Computed values

Task: estimate the PW91 result for a 2D form of boron nitride (space group P6̄m2, #187) (2 ML).
Answer: theoretical smallest direct gap 4.521 eV
Experimentally, BN (hexagonal (layered), P63/mmc) has a smallest direct gap of 6.42 eV (film, 300 K, photocurrent excitation spectroscopy).